B1 magnesium oxide by revPBE -> V/N 10 Å³/atom; vs lab value: volume = 9.34 Å³/atom (diffraction)
YScAl2Ga2N6 in Pmm2, No. 25 by PET-OMAD-S (machine-learned potential) (remark: doubtful: the cell and its end members may not have kept one structure) -> formation energy referenced to the Pmm2 phases of YSc3Ga2N6 and YAl3Ga2N6 1.382 meV atom⁻¹
wurtzite zinc oxide (10-10) surface, thickness t = 11.2 Å by HSE06@PBE -> ionization potential 7.2 eV; vs lab value: ionisation energy = 8 eV ((10-10) face)
ScBi2AlO6 in R3, No. 146, neutral V_Al, 40-atom cell, μi = μi(pure element) by DFT (PBEsol) -> ΔEf 10.6 eV
Sn2Si3Ge5 in Cm, neutral Ge vacancy (site 5 of 5), 30-atom cell by DFT (PBE) -> average nearest-neighbor outward relaxation at the defect site -0.536 angstrom, maximum host-atom displacement 2.282 angstrom
3R-molybdenum disulphide, isolated sheet, thickness of 3 layers by PBE+D3(BJ) (remark: doubtful) -> CBM depth below vacuum 4.3 eV; vs lab value: MoS2 (P63/mmc): electron affinity = 4 eV
InCl (indium(I) chloride) in Cmcm, No. 63, (0 0 1) face, thickness t = 6.8 Å by HSE06@PBE -> ionization potential 5.7 eV
In2AlP3 in P-3m1, No. 164, neutral V_In, 24-atom cell, μi = μi(pure element) by PET-OMat-S (machine-learned potential) -> ΔEf 1.8 eV